Measurements on Cr3Si (Pm-3n) find a C44 of 129 GPa. Within r²SCAN, Cr3Si [Pm-3n] is found to have an elastic constant C33 of 386 GPa, an elastic constant C44 of 150 GPa and an elastic constant C66 of 150 GPa.